DFT results

Formula	Space group	Case	Functional	Result	measured
MoP	P-6m2	+0.8% uniaxial strain along [0001]	PBEsol	room-temperature resistivity 10.4 μΩ·cm	-
KCl	-	-	PBE	cell volume per atom 32.1 Å³ per atom	volume = 31.08 Å³/atom (298 K, diffraction)